Computed values

- KS [P-62m]: PBE+D2 (remark: doubtful: it includes the strain energy of another functional's geometry) formation energy per atom -1.08 eV atom⁻¹ [experiment: formation enthalpy = -432 kJ/mol for K2S2 (powder, 298.15 K, National Bureau of Standards selected value from evaluated thermochemical measurements)]
- monoclinic MnSbSe₂I [No. 12]: MACE-MPA-0 (machine-learned potential) formation energy per atom -0.43 eV atom⁻¹
- monoclinic Ni₃IrSi₄ [No. 6]: PET-OMat-S (machine-learned potential) formation energy per atom -0.53 eV atom⁻¹
- orthorhombic Na₂Au₃ [No. 71]: DFT-PBE formation energy per atom -0.34 eV atom⁻¹
- tetragonal HfZrV₄H₈ [No. 82]: DFT (r2SCAN) (remark: doubtful: it includes the strain energy of another functional's geometry) formation energy per atom -0.36 eV atom⁻¹
- rhombohedral BiGaCS [No. 160], 2D form, 1 layer: SevenNet-l3i5+D3(BJ) (machine-learned potential) formation energy per atom 0.29 eV atom⁻¹
- trigonal TiSnSi₂O₈ [No. 156]: MACE-MPA-0 (machine-learned potential) formation energy per atom -2.58 eV atom⁻¹
- Mo3WTe8, sheet: MACE-MPA-0 (machine-learned potential) formation energy per atom -0.24 eV atom⁻¹
- rock-salt ScN [Fm-3m]: DFT-PBEsol formation energy per atom -2.35 eV atom⁻¹ [experiment: formation enthalpy = -68 kcal/mol (298 K)]
- monoclinic In₂GaN₃ [No. 8]: PET-OMat-S (machine-learned potential) formation energy per atom -0.12 eV atom⁻¹
- monoclinic Mg₂Zn₄S₃Te₃ [No. 8]: PET-OMat-S+D3(BJ) (machine-learned potential) formation energy per atom -0.73 eV atom⁻¹
- monoclinic Cd₂Hg₆SSeTe₆ [No. 6]: MACE-MPA-0+D3(BJ) (machine-learned potential) formation energy per atom -0.19 eV atom⁻¹
- orthorhombic HfZrCSi [No. 26]: optB88-vdW (remark: doubtful: it includes the strain energy of another functional's geometry) formation energy per atom -0.41 eV atom⁻¹
- ScNbO4 [Pc]: DFT (LDA) formation energy per atom -3.57 eV atom⁻¹
- tetragonal Cs₂AgInClF₅ [No. 107]: DFT-PBEsol formation energy per atom -2.19 eV atom⁻¹
- orthorhombic ordered Sn₀.₅Ge₀.₅Se [No. 26], 2D form, 1 layer: optB88-vdW (remark: doubtful: it includes the strain energy of another functional's geometry) formation energy per atom -0.21 eV atom⁻¹
- rhombohedral ordered PdTe₁.₂₅Se₀.₇₅ [No. 146]: DFT (r2SCAN) formation energy per atom -0.29 eV atom⁻¹
- tetragonal IrRh₂Sn [No. 139]: PET-MAD-S 1.6 (machine-learned potential) formation energy per atom -0.16 eV atom⁻¹
- orthorhombic Pb₂Si₂Ge₃C [No. 42]: DFT (r2SCAN) (remark: doubtful: it includes the strain energy of another functional's geometry) formation energy per atom 0.42 eV atom⁻¹
- monoclinic Ru₂GaP [No. 4]: DFT-PBEsol formation energy per atom -0.46 eV atom⁻¹
- cubic Li₂Zn₃Te₄ [No. 215]: SevenNet-0 (machine-learned potential) formation energy per atom -0.66 eV atom⁻¹
- orthorhombic ordered PtGe₀.₅Si₀.₅ [No. 26]: PET-OMat-S (machine-learned potential) formation energy per atom -0.55 eV atom⁻¹
- Zr2IrPdNi4Si8 [Pm]: DFT-PBE (remark: doubtful: it includes the strain energy of another functional's geometry) formation energy per atom -0.50 eV atom⁻¹
- CuSe2 [Pnnm]: rVV10 (remark: doubtful: it includes the strain energy of another functional's geometry) formation energy per atom -0.05 eV atom⁻¹ [experiment: formation enthalpy = -43.1 kJ/mol (at 298 K, by calorimetry)]
- orthorhombic ordered Sr₁.₅Ca₁.₅Hg₂ [No. 38]: MACE-MPA-0 (machine-learned potential) formation energy per atom -0.46 eV atom⁻¹
- hexagonal Ta₆In₅ [No. 194]: DFT-PBE formation energy per atom 0.20 eV atom⁻¹
- tetragonal ordered AlP₀.₄As₀.₆ [No. 119]: DFT (LDA) (remark: doubtful: it includes the strain energy of another functional's geometry) formation energy per atom -0.51 eV atom⁻¹
- monoclinic Lu₂GeSiO₇ [No. 8]: DFT (r2SCAN) formation energy per atom -3.17 eV atom⁻¹
- GeSi3C3Sn [R3m]: MACE-MPA-0 (machine-learned potential) formation energy per atom 0.24 eV atom⁻¹
- monoclinic ordered Bi₂Se₀.₅Te₂.₅ [No. 6]: PET-MAD-S 1.6 (machine-learned potential) (remark: doubtful: it includes the strain energy of another functional's geometry) formation energy per atom -0.28 eV atom⁻¹
- cubic Sn₃ZnO₄ [No. 221]: RPBE formation energy per atom -0.71 eV atom⁻¹
- monoclinic PdPTe [No. 8]: MACE-MPA-0 (machine-learned potential) (remark: doubtful: it relaxed to a cell whose proportions differ from the given one's by over 8%) formation energy per atom -0.14 eV atom⁻¹